Simulation summary

Task: estimate the DFT (PBEsol) result for GaScO3 in R-3c, no. 167 (remark: without LO-TO splitting).
Answer: highest-frequency Γ mode without LO–TO splitting 650 cm-1

Task: estimate the DFT-LDA result for GeSi3 in R3m, no. 160 (+2% (0001) biaxial strain, out-of-plane dimension fixed) (remark: without LO-TO splitting).
Answer: highest-frequency Γ mode without LO–TO splitting 479 cm-1
In experiments on Si0.75Ge0.25 (diamond-type random alloy, Fd-3m), the highest zone-centre phonon is 502 cm⁻¹ (film, 300 K, Raman scattering).

Task: estimate the DFT (PBEsol) result for B1 ZnO (remark: without LO-TO splitting).
Answer: highest-frequency Γ mode without LO–TO splitting 236 cm-1
In experiments on ZnO (P63mc), the highest zone-centre phonon is 551.7 cm⁻¹ (single crystal, 10 K, inelastic neutron scattering).

Q: What does MACE-MPA-0 (machine-learned potential) give for Sr2SeSO6 in Pm, no. 6 (remark: without LO-TO splitting)?
A: The highest-frequency Γ mode without LO–TO splitting is 869 cm-1.

Q: What does CHGNet 0.3.0 (machine-learned potential) give for La2RuAlO6 in P4/mmm (remark: without LO-TO splitting)?
A: The highest-frequency Γ mode without LO–TO splitting is 729 cm-1.

Q: What does DFT-LDA give for α-PbO (-1% equibiaxial strain in (001)) (remark: without LO-TO splitting)?
A: The highest-frequency Γ mode without LO–TO splitting is 458 cm-1.

Q: What does PBE+D3(BJ) give for H4MgZnO4 in C2/m, no. 12 ([010] axis strained uniaxially by +0.75%) (remark: without LO-TO splitting)?
A: The highest-frequency Γ mode without LO–TO splitting is 3706 cm-1.

Q: What does DFT (PBEsol) give for rock-salt InN in Fm-3m (+0.75% uniaxial strain along [001]) (remark: without LO-TO splitting)?
A: The highest-frequency Γ mode without LO–TO splitting is 286 cm-1.
Experiment gives InN (F-43m) a highest zone-centre phonon of 457 cm⁻¹ (film, Raman scattering).

Q: What does DFT (PBE) give for Al2PSb in R3m, no. 160 (-2% equibiaxial strain in (0001)) (remark: without LO-TO splitting)?
A: The highest-frequency Γ mode without LO–TO splitting is 416 cm-1.

Task: estimate the DFT (r2SCAN) result for Mg2Pb in Fm-3m, no. 225 ([001] axis strained uniaxially by +3%) (remark: without LO-TO splitting).
Answer: highest-frequency Γ mode without LO–TO splitting 218 cm-1

Task: estimate the DFT (PBE) result for rutile-type VF2 (-0.5% equibiaxial strain in (001)) (remark: without LO-TO splitting).
Answer: highest-frequency Γ mode without LO–TO splitting 461 cm-1

Q: What does DFT (PBEsol) give for CsK in Pm-3m, no. 221 (-3% equibiaxial strain in (001)) (remark: doubtful: the differences between the cells may be largely numerical noise or rounding; without LO-TO splitting)?
A: The highest-frequency Γ mode without LO–TO splitting is 59 cm-1.

Task: estimate the CHGNet 0.3.0 (machine-learned potential) result for ZrGeO4 in P2/c (remark: without LO-TO splitting).
Answer: highest-frequency Γ mode without LO–TO splitting 848 cm-1
Measurements on ZrGeO4 (I41/a) find a highest zone-centre phonon of 802 cm⁻¹ (powder, Raman spectroscopy).

Q: What does DFT-LDA give for a 2D form of AlP (remark: without LO-TO splitting)?
A: The highest-frequency Γ mode without LO–TO splitting is 541 cm-1.

Q: What does DFT (r2SCAN) give for Cs2PtI6 in Fm-3m, no. 225 (remark: without LO-TO splitting)?
A: The highest-frequency Γ mode without LO–TO splitting is 174 cm-1.
Experimentally, it has a highest zone-centre phonon of 180 cm⁻¹ (powder, far-infrared ATR-FTIR).

Task: estimate the GFN1-xTB (tight binding) result for WZ InAs (-1.5% equibiaxial strain in (0001)) (remark: without LO-TO splitting).
Answer: highest-frequency Γ mode without LO–TO splitting 239 cm-1
In the lab, InAs (P63mc) shows a highest zone-centre phonon of 217.2 cm⁻¹ (nanostructure, 78 K, Raman scattering).